DFT results

- ZrNbCN (R3m), neutral C on the N site, periodic cell with 28 atoms: DFT (r2SCAN) mean outward shift of the defect site's first shell of neighbours -0.035 Å, largest shift of a host atom 0.056 Å
- (100)-oriented Si5CGe4 surface (Imm2), film thickness 7.5 Å: DFT-PBE work function 4.61 eV
- Pt8Ge3Si5 (Pm), neutral Ge vacancy (next to 1 Ge, 6 Pt and 1 Si), 32-atom cell: DFT (r2SCAN) density of states within about 0.4 eV of the Fermi level 0.233 states/eV per atom
- (10-10)-oriented InGaAl2O6 surface (P-3m1), film thickness 11.0 Å: HSE06@PBE theoretical band gap 3.28 eV
- rock salt HfN (Fm-3m), S on the N site, 1-in-16 replacement: optB88-vdW (remark: doubtful: it includes the strain energy of another functional's geometry) substitution energy 3.37 eV
- (11-20)-oriented AgAl6 surface (R-3), film thickness 7.5 Å: DFT-PBEsol density of states within about 0.2 eV of the Fermi level 0.365 states/eV per atom
- HfTiN2 (P4/mmm), (110) surface, 6.6 Å film: DFT (r2SCAN) work function 2.32 eV
- Au2AgSn (P-6m2), Pb on the Sn site, 1-in-8 replacement: DFT-PBE (remark: doubtful: it includes the strain energy of another functional's geometry) substitution energy 0.25 eV
- PbSiGe2 (R3m), P substituting for Ge (next to 1 Pb and 3 Si), 1 in 14: DFT-PBE density of states within about 0.4 eV of the Fermi level 0.243 states/eV per atom
- ZnTe (F-43m): DFT-PBEsol volume 27.9 Å³ per atom [expt.: volume 28.22 Å³/atom (diffraction)]
- TiSnSSe3 (Pm), sheet, 1 layer: rev-vdW-DF2 density of states within about 0.2 eV of the Fermi level 0.197 states/eV per atom
- D019 Ti3Ga (P6_3/mmc), Mn on the Ti site, 1-in-18 replacement: r2SCAN+rVV10 (remark: doubtful: it includes the strain energy of another functional's geometry) substitution energy 0.33 eV
- RhPt (R-3m), Ni on the Pt site, 12.5% Ni doping: DFT (r2SCAN) density of states within about 0.4 eV of the Fermi level 1.385 states/eV per atom, spin polarisation near the Fermi level -3.39 %
- CuAl7 (Pmmm), (110) surface, 4.6 Å film: EAM (force field) surface energy 1.03 J/m²
- LuIn3 (Pm-3m), (111) surface, 10.4 Å film: DFT-PBEsol (remark: doubtful) density of states within about 0.2 eV of the Fermi level 0.494 states/eV per atom
- FeCo2O4 (Fd-3m): rSCAN density of states within about 0.4 eV of the Fermi level 1.110 states/eV per atom, spin polarisation near the Fermi level -9.29 %, largest spin moment on one atom 3.890 μB